Compound	Symmetry	System	Method	Remark	Result	experimental value
monoclinic Fe$_{2}$PdPtTe$_{8}$	C2/m, no. 12	-	PBEsol	-	net spin moment 0.12 Bohr magnetons per atom	-
tetragonal Zr$_{4}$CrZn$_{3}$(110)	P4/mmm, no. 123	d$_{slab}$ = 11.6 Å	PBEsol	-	calculated energy band gap 0.00 eV	-
alpha-tungsten diphosphide	-	Si substituting for P (Si$_{\mathrm{P}}$) (8-fold site), 1 of 24 replaced	r2SCAN+SOC	-	DOS within ~0.4 eV of E$_{F}$ 0.310 states/eV per atom	-
orthorhombic TaW$_{3}$S$_{2}$Se$_{6}$	Pmm2, no. 25	Br substituting for Se (Br$_{\mathrm{Se}}$) (site 1 of 3), 1 of 12 replaced	r2SCAN+rVV10	-	DOS within ~0.4 eV of E$_{F}$ 0.240 states/eV per atom	-
tetragonal CaRuO$_{4}$	I4$_{1}$, no. 80	neutral vacant O site (Va$_{\mathrm{O}}$), 24-atom host supercell	r2SCAN	-	average nearest-neighbor outward relaxation at the defect site -0.012 Å; maximum host-atom displacement 0.497 Å	-
monoclinic InGa$_{5}$Sb$_{3}$BiAs$_{2}$	Pm, no. 6	-	PBEsol	-	mixing energy relative to InGa$_{5}$Sb$_{3}$As$_{3}$ and InGa$_{5}$Sb$_{3}$Bi$_{3}$ in the Pmm2 structure 5.647 meV atom⁻¹	-
trigonal Mn$_{2}$RuC$_{6}$N$_{6}$	P-31m, no. 162	-	r2SCAN	-	largest single-site spin moment (m$_{max}$) 4.393 μB	-
trigonal MoAlN$_{2}$	P3m1, no. 156	C substituting for N (C$_{\mathrm{N}}$) (next to 3 Al and 1 Mo), x_C = 5.56%	HSE06	doubtful: the cells may differ in a second way, such as a distortion that only some of them made, so their differences needn't come from the stated change	DOS within ~0.4 eV of E$_{F}$ 0.137 states/eV per atom	-
Al3GaS4F4	P3m1	-	PET-MAD-S 1.6+D3(BJ) (machine-learned potential)	-	elastic constant C$_{44}$ 15.03 GPa; highest Γ-point phonon frequency of the simulation cell 822.9 1/cm; mixing energy relative to GaSF and AlSF in the P3m1 structure -1.454 meV atom⁻¹; polycrystalline Poisson's ratio ν (Hill average) 0.256	-
tetragonal Mg$_{2}$HfIn	P4/mmm, no. 123	Cd substituting for In (Cd$_{\mathrm{In}}$), 1 of 8 replaced	r2SCAN	-	substitution energy E$_{sub}$ 0.60 eV	-
In2MnNiO6	P21/c	(010) surface, 5.3 Å film	HSE06	-	specific surface energy 1.36 J/m2	-
ZrTi2Pt9	P4/mmm	Cr substituting for Ti, 1 in 4	r2SCAN	doubtful: the average over energy may be far from the value at the Fermi level itself, and can even change the other way	DOS within ~0.4 eV of E$_{F}$ 0.458 states/eV per atom	-
Zn3SSeTe	Imm2	(1 0 0) slab, 4.0 Å film	HSE06@PBE	-	ionization potential (IP) 5.81 eV	-
cubic NbV$_{2}$	Fd-3m, no. 227	neutral vacant Nb site (Va$_{\mathrm{Nb}}$), 24-atom supercell, Nb-rich conditions	PET-MAD-S 1.6 (machine-learned potential)	-	E$_{f}$ 4.98 eV	-
hexagonal Fe$_{3}$Sn	P6$_{3}$/mmc, no. 194	-	PBEsol	-	lattice constant a 5.352 Å; c lattice constant 4.254 Å	a = 5.462, c = 4.354 Å (powder X-ray diffraction)
tetragonal Sc$_{4}$ZrCu	P4/mmm, no. 123	-	r2SCAN+rVV10	-	DOS within ~0.4 eV of E$_{F}$ 1.218 states/eV per atom	-